Calculated properties

crystal, space group, case, experimental value, functional, remark, result
zinc blende CdTe, -, -, "shear modulus 14.2 GPa, Young's modulus 38.1 GPa (literature aggregate value), C11 53.8 GPa (single crystal, 300 K), C12 36.8 GPa (cubic, single crystal), C44 20.4 GPa (cubic), Poisson's ratio 0.41 (zincblende)", SevenNet-l3i5 (machine-learned potential), -, polycrystalline shear modulus in the Voigt-Reuss-Hill approximation 11.60 GPa; polycrystalline Young's modulus (Hill) 31.39 GPa; stiffness matrix element C11 44.73 GPa; stiffness matrix element C12 31.14 GPa; stiffness matrix element C44 16.59 GPa; ν_VRH 0.353
HgCu2Zr, Fm-3m, -, -, MACE-MPA-0 (machine-learned potential), -, polycrystalline shear modulus in the Voigt-Reuss-Hill approximation 48.42 GPa; polycrystalline Young's modulus (Hill) 128.0 GPa; stiffness matrix element C11 150.6 GPa; stiffness matrix element C12 104.6 GPa; stiffness matrix element C44 79.26 GPa; ν_VRH 0.322
HgO, P3121, -, -, PBE, -, polycrystalline shear modulus in the Voigt-Reuss-Hill approximation 9.61 GPa; polycrystalline Young's modulus (Hill) 24.49 GPa; E − EZB -115.9 meV per atom; ν_VRH 0.275; longitudinal sound velocity vl (polycrystalline) 1.783 km s⁻¹; polycrystalline transverse sound velocity 0.994 km s⁻¹
Au2O3, Fdd2, -, -, PET-OMAD-S (machine-learned potential), -, polycrystalline shear modulus in the Voigt-Reuss-Hill approximation 41.05 GPa; polycrystalline Young's modulus (Hill) 107.6 GPa
rock salt ScN, -, -, -, WC, -, polycrystalline shear modulus in the Voigt-Reuss-Hill approximation 168.5 GPa; polycrystalline Young's modulus (Hill) 400.6 GPa; stiffness matrix element C11 431.6 GPa; stiffness matrix element C12 105.9 GPa; stiffness matrix element C44 172.3 GPa; ν_VRH 0.189
Al3PAsSb, Cm, -, -, MACE-MPA-0 (machine-learned potential), -, polycrystalline shear modulus in the Voigt-Reuss-Hill approximation 34.42 GPa; polycrystalline Young's modulus (Hill) 89.42 GPa
FeNbSb, F-43m, -, -, PBE+U, -, polycrystalline shear modulus in the Voigt-Reuss-Hill approximation 78.83 GPa; polycrystalline Young's modulus (Hill) 204.4 GPa; stiffness matrix element C11 316.8 GPa; stiffness matrix element C12 92.78 GPa; stiffness matrix element C44 62.12 GPa
MgGeNAs, P3m1, -, -, MACE-MPA-0 (machine-learned potential), -, polycrystalline shear modulus in the Voigt-Reuss-Hill approximation 36.51 GPa; polycrystalline Young's modulus (Hill) 95.15 GPa; stiffness matrix element C11 157.2 GPa; stiffness matrix element C12 65.83 GPa; stiffness matrix element C13 36.67 GPa; stiffness matrix element C33 138.5 GPa
GaSi11, Cm, -, -, PET-MAD-S 1.6 (machine-learned potential), -, polycrystalline shear modulus in the Voigt-Reuss-Hill approximation 46.55 GPa; polycrystalline Young's modulus (Hill) 118.8 GPa; ν_VRH 0.276; longitudinal sound velocity vl (polycrystalline) 6.675 km s⁻¹; polycrystalline transverse sound velocity 3.714 km s⁻¹; Debye characteristic temperature from elastic data 493.6 K
PbGe3, P-4m2, at the lattice parameters of SnGe3, -, SevenNet-l3i5 (machine-learned potential), -, polycrystalline shear modulus in the Voigt-Reuss-Hill approximation 13.38 GPa; polycrystalline Young's modulus (Hill) 37.77 GPa; stiffness matrix element C11 88.19 GPa; stiffness matrix element C12 62.48 GPa; stiffness matrix element C13 63.14 GPa; stiffness matrix element C33 86.88 GPa
ZnHgCdSe3, P3m1, -, -, PBEsol, doubtful, polycrystalline shear modulus in the Voigt-Reuss-Hill approximation 16.76 GPa; polycrystalline Young's modulus (Hill) 45.62 GPa; stiffness matrix element C11 78.33 GPa; stiffness matrix element C12 42.31 GPa; stiffness matrix element C13 39.30 GPa; stiffness matrix element C33 94.59 GPa
Zn3Be2Se2Te3, R3m, -, -, PET-OMAD-S (machine-learned potential), -, polycrystalline shear modulus in the Voigt-Reuss-Hill approximation 28.61 GPa; polycrystalline Young's modulus (Hill) 73.60 GPa; stiffness matrix element C11 97.18 GPa; stiffness matrix element C12 36.89 GPa; stiffness matrix element C13 33.20 GPa; stiffness matrix element C33 117.1 GPa
fcc Au, -, -, "shear modulus 29 GPa, Young's modulus 78 GPa (fcc), C11 192.5 GPa (fcc, single crystal, 300 K), C12 161 GPa (single crystal, 298 K), C44 42 GPa (cubic, single crystal, 296.5 K), Poisson's ratio 0.43", PET-MAD-S 1.6 (machine-learned potential), -, polycrystalline shear modulus in the Voigt-Reuss-Hill approximation 22.07 GPa; polycrystalline Young's modulus (Hill) 62.33 GPa; stiffness matrix element C11 140.4 GPa; stiffness matrix element C12 106.7 GPa; stiffness matrix element C44 26.44 GPa; ν_VRH 0.412
GaAl2NAs2, P3m1, -, -, PET-OMat-S (machine-learned potential), -, polycrystalline shear modulus in the Voigt-Reuss-Hill approximation 32.37 GPa; polycrystalline Young's modulus (Hill) 84.96 GPa; stiffness matrix element C11 108.8 GPa; stiffness matrix element C12 57.85 GPa; stiffness matrix element C13 45.12 GPa; stiffness matrix element C33 172.7 GPa
VTaN, P4/nmm, -, -, PET-OMAD-S (machine-learned potential), -, polycrystalline shear modulus in the Voigt-Reuss-Hill approximation 153.8 GPa; polycrystalline Young's modulus (Hill) 387.6 GPa; stiffness matrix element C11 473.7 GPa; stiffness matrix element C12 235.3 GPa; stiffness matrix element C13 140.5 GPa; stiffness matrix element C33 452.8 GPa
Cu2AgPt, R-3m, -, -, EAM (force field), -, polycrystalline shear modulus in the Voigt-Reuss-Hill approximation 43.31 GPa; polycrystalline Young's modulus (Hill) 116.5 GPa; stiffness matrix element C11 210.2 GPa; stiffness matrix element C12 105.2 GPa; stiffness matrix element C13 72.74 GPa; stiffness matrix element C33 207.7 GPa
AlGa2PAs2, P3m1, -, -, PBEsol, -, polycrystalline shear modulus in the Voigt-Reuss-Hill approximation 44.48 GPa; polycrystalline Young's modulus (Hill) 111.5 GPa; stiffness matrix element C11 143.6 GPa; stiffness matrix element C12 46.42 GPa; stiffness matrix element C13 36.88 GPa
Li2GeMoS6, R-3, -, -, PET-MAD-S 1.6 (machine-learned potential), -, polycrystalline shear modulus in the Voigt-Reuss-Hill approximation 29.92 GPa; polycrystalline Young's modulus (Hill) 76.50 GPa; stiffness matrix element C11 93.14 GPa; stiffness matrix element C12 26.01 GPa; stiffness matrix element C13 42.69 GPa; stiffness matrix element C33 118.1 GPa
Ruddlesden-Popper SnSr2O4, I4/mmm, pressure: 4 GPa, -, PBE, -, polycrystalline shear modulus in the Voigt-Reuss-Hill approximation 68.32 GPa; polycrystalline Young's modulus (Hill) 174.2 GPa; stiffness matrix element C11 235.2 GPa; stiffness matrix element C12 52.14 GPa; stiffness matrix element C13 84.25 GPa
Al2GaInSe6, Cm, -, -, MACE-MPA-0 (machine-learned potential), -, polycrystalline shear modulus in the Voigt-Reuss-Hill approximation 13.09 GPa; polycrystalline Young's modulus (Hill) 32.49 GPa; ν_VRH 0.241; longitudinal sound velocity vl (polycrystalline) 2.936 km s⁻¹; polycrystalline transverse sound velocity 1.715 km s⁻¹; Debye characteristic temperature from elastic data 189.8 K
inverse perovskite InTi3C, -, -, -, MACE-MPA-0 (machine-learned potential), -, polycrystalline shear modulus in the Voigt-Reuss-Hill approximation 76.57 GPa; polycrystalline Young's modulus (Hill) 190.1 GPa; stiffness matrix element C11 210.3 GPa; stiffness matrix element C12 78.57 GPa; stiffness matrix element C44 84.67 GPa; ν_VRH 0.241
Mg5Se4Te, I-4m2, -, -, PET-MAD-S 1.6 (machine-learned potential), -, polycrystalline shear modulus in the Voigt-Reuss-Hill approximation 17.16 GPa; polycrystalline Young's modulus (Hill) 45.64 GPa; stiffness matrix element C11 72.79 GPa; stiffness matrix element C12 24.10 GPa; stiffness matrix element C13 38.29 GPa; stiffness matrix element C33 56.12 GPa
Ga8P3As3Sb2, Pm, -, -, PET-MAD-S 1.6 (machine-learned potential), -, "polycrystalline shear modulus in the Voigt-Reuss-Hill approximation 41.20 GPa; polycrystalline Young's modulus (Hill) 101.7 GPa; ν_VRH 0.234; theoretical Vickers hardness (Hv, empirical model) 6.221 GPa; longitudinal sound velocity vl (polycrystalline) 4.874 km s⁻¹; polycrystalline transverse sound velocity 2.870 km s⁻¹"
NiCo2Fe, Pmmm, -, -, PET-OMat-S (machine-learned potential), -, polycrystalline shear modulus in the Voigt-Reuss-Hill approximation 71.06 GPa; polycrystalline Young's modulus (Hill) 187.6 GPa; ν_VRH 0.320; longitudinal sound velocity vl (polycrystalline) 5.543 km s⁻¹; polycrystalline transverse sound velocity 2.853 km s⁻¹; Debye characteristic temperature from elastic data 427.0 K